Simulation summary

crystal	space group	system	method	remark	result	experimental value
Sc3Zr	P-6m2	Nb_{Zr} center, site fraction 1/9	GGA-PBEsol	-	mean density of states in a window of roughly ±0.4 eV centred on EF 1.575 states/eV per atom	-
MoCu2Ru2Ni3	Pmm2	-	PET-OMat-S (machine-learned potential)	-	B0 205 GPa	-
Mg14NbGa	P-6m2	O_{i}^{0} center, 32-atom host supercell	r²SCAN	-	mean density of states in a window of roughly ±0.4 eV centred on EF 0.399 states/eV per atom	-
CaNiAgGe(100) slab	P4/nmm	5.9 Å thick film	r²SCAN	-	γ_surf 0.88 J/m2	-
SnPtS4	P-3m1	Se_{S} center (site 1 of 4), site fraction 1/24	TASK	-	calculated maximum bandgap in the neighbourhood of the Fermi energy 0.991 eV; calculated HOMO-LUMO gap 0.991 eV	-
Cs2RbScAt6	Fm-3m	-	GGA-PBEsol	-	calculated maximum bandgap in the neighbourhood of the Fermi energy 2.054 eV; calculated HOMO-LUMO gap 2.054 eV	-
Rh6CuNiAl4	I4/mmm	-	r²SCAN	-	net spin moment 0.15 μ_B/atom	-
PuRu	Pm-3m	-	GGA-PBEsol	doubtful	lattice parameter a 3.316 Å; ρ 15.72 g/cm^3; average nearest-neighbor distance 2.872 Å; minimum distance between any two atoms 2.872 Å	a = 3.364 Å (diffraction), density 14.87 g/cm³ (CsCl type, from X-ray cell)
Th4N2Bi2SO	C222	-	PBE0	doubtful: it includes the strain energy of another functional's geometry	excess enthalpy over a mechanical mixture of I-4m2 Th2NBiO and I-4m2 Th2NBiS -25.62 meV/atom	-
thortveitite-type Sc2Ge2O7	C2/m	As_{Ge} center, site fraction 1/8	HSE	doubtful: two programs disagree under PBEsol	substitution energy 3.25 eV	-
Ni2ZrSnO6	R3	-	GGA-PBEsol	not the ground state	largest atomic spin magnetic moment 1.560 μB	-
Na2CrF4(010) slab	P21/c	9.4 Å thick film	r²SCAN+rVV10	-	net spin moment 0.57 μ_B/atom	-
TiBi	P4/nmm	free-standing 2D crystal, layer number N = 1	LDA	-	mean density of states in a window of roughly ±0.2 eV centred on EF 0.837 states/eV per atom	-
Sc2NiAl4Ge2	I4/mmm	(001) surface, 9.3 Å film	GGA-PBEsol	-	workfunction 3.34 eV	-
MgCu2SnTe4	I-42m	-	HSE	-	calculated HOMO-LUMO gap 0.901 eV	-
Fe4Ir7Ni	P-3m1	-	r²SCAN	-	mean density of states in a window of roughly ±0.4 eV centred on EF 0.926 states/eV per atom; spin polarization near the Fermi level -16.88 %; largest atomic spin magnetic moment 3.136 μB	-